crystal, space group, lab value, method, volume [A^3/atom]
SrMg3SiN4, I4_1/a, "volume 12.40 Å³/atom (293 K, diffraction)", DFT (r2SCAN), 12.5
α-beryllium monoxide, -, volume 6.90 Å³/atom (diffraction), r²SCAN+rVV10, 6.8